First-principles data

| crystal | symmetry | functional | result | observed |
|---|---|---|---|---|
| barium palladium silicide (Ba4Pd2Si21) | No. 40 | r2SCAN | states at the Fermi level per eV per atom of its element (Ba 5d) 0.26; states at the Fermi level per eV per atom of its element (Pd 4d) 0.19; states at the Fermi level per eV per atom of its element (Si 3p) 0.15 | - |
| MnS2 | Pmn21 | HSE06 | calculated band gap 0.80 eV | MnS2 (Pa-3): band gap 2.0 eV (approximate value quoted from Zhou et al.) |
| rubidium tantalum sulfide (Rb3TaS4) | No. 62 | r2SCAN+rVV10 shifted to the HSE06 gap | refractive index at 589 nm (along a) 2.07; refractive index at 589 nm (along b) 2.09; refractive index at 589 nm (along c) 2.07 | - |
| platinum germanide (Pt2Ge) | No. 129 | r2SCAN | nearest neighbours (Pt–Ge) 2.37 Å | - |
| Zr4Cu2S | C2/m | r2SCAN | width of hyperbolic range 0.00 eV; mean interband ε2 from 800 to 2500 nm 39 | - |
| CsPrTiSe4 | P21/m | r2SCAN+rVV10 shifted to the HSE06 gap | refractive index at 589 nm (nearly perpendicular to the ab plane) 2.53; refractive index at 589 nm (along b) 2.69; refractive index at 589 nm (at 3° from a) 2.73 | - |
| terbium iron gallium sulfide (Tb3FeGaS7) | No. 173 | r2SCAN | electrons per atom (filled shells, Tb 5d) 1.8; electrons per atom (filled shells, Fe 3d) 6.4; band centre from the valence band top (filled shells, Fe 3d) -3.24 eV; electrons per atom (filled shells, Ga 4s) 0.9; band centre from the valence band top (filled shells, Ga 4s) -8.69 eV; electrons per atom (filled shells, Ga 4p) 1.7 | - |
| bismuth tantalum oxide (Bi3TaO7) | No. 2 | r2SCAN | bulk modulus 84 GPa | - |
| trinickel diarsenide (Ni3As2) | No. 72 | r2SCAN | unscreened plasma energy of free electrons 4.11 eV; least unscreened plasma energy over polarisations 3.83 eV; lowest plasmon 20.26 eV; plasmonic quality −ε1/ε2 at 633 nm 0.18; sunlight absorbed by an opaque piece 38 %; daylight through a 10 nm film 19 % | - |
| PtAg3 | C2/m | r2SCAN | unscreened plasma energy of free electrons 6.68 eV; least unscreened plasma energy over polarisations 6.22 eV; plasmonic quality −ε1/ε2 at 633 nm 0.55; sunlight absorbed by an opaque piece 32 %; daylight through a 10 nm film 32 %; width of hyperbolic range 0.00 eV | - |
| strontium zinc fluoride (SrZnF4) | No. 140 | HSE06 | calculated least direct gap 7.06 eV; calculated band gap with spin-orbit coupling 6.89 eV | - |
| barium lutetium platinum oxide (Ba4LuPt3O12) | No. 12 | r2SCAN | states at Fermi level with spin-orbit coupling 0.45 per eV per atom | - |
| CuLaSTe | No. 14 | r2SCAN+SOC | valence spin splitting 0.00 meV; valence spin splitting coefficient α 0.00 eV Å; conduction spin splitting 0.00 meV; conduction spin splitting coefficient α 0.00 eV Å | - |
| intermetallic Sc8IrPd2 | No. 12 | r2SCAN | elastic constant (C46) 5.2 GPa | - |
| sodium thallium chloride (NaTlCl3) | No. 146 | r2SCAN+rVV10 | distance to the next valence band 0.82 eV | - |
| intermetallic Rh4PtIn5 | No. 123 | r2SCAN | reflectance (450 nm) 42 %; reflectance (550 nm) 46 %; reflectance (633 nm) 49 %; reflectance (650 nm) 50 % | - |
| KAlP2S7 | C2 | r2SCAN shifted to the HSE06 gap | refractive index at 589 nm (nearly perpendicular to the ab plane) 2.16; refractive index at 589 nm (along b) 2.28; refractive index at 589 nm (at 4° from a) 2.34 | - |
| TaNb6Pt | Amm2 | r2SCAN | states at the Fermi level per eV per atom of its element (Ta 5d) 0.45; states at the Fermi level per eV per atom of its element (Nb 4d) 0.54; states at the Fermi level per eV per atom of its element (Pt 5d) 0.20 | - |
| ZrPd5As | P4/mmm | r2SCAN | interband ε2 (3 eV) 13; interband ε2 (5 eV) 10 | - |
| intermetallic W8Mn | No. 139 | r2SCAN | sizes of spin moments (with spin-orbit coupling, Mn) 2.95 μB; net spin moment (with spin-orbit coupling) 2.32 μB per formula unit | - |
| scandium magnesium oxide (Sc3MgO) | No. 6 | r2SCAN | elastic constant (C46) 9.7 GPa | - |
| Ca2CdO6Te | No. 14 | r2SCAN shifted to the HSE06 gap | refractive index at 589 nm (at 20° from c) 1.93; refractive index at 589 nm (at 14° from a) 1.95; refractive index at 589 nm (along b) 1.95 | - |
| PdSeSi | No. 29 | r2SCAN | elastic constant (C44) 46.0 GPa; elastic constant (C55) 54.1 GPa; elastic constant (C66) 49.1 GPa | - |
| BaGe2La2S8 | No. 9 | r2SCAN+rVV10 | shear modulus 14.4 GPa; Young's modulus 38.9 GPa; Poisson ratio 0.35; density 4.05 g/cm³; hydrostatic bulk modulus 41.1 GPa; universal anisotropy index 0.46 | - |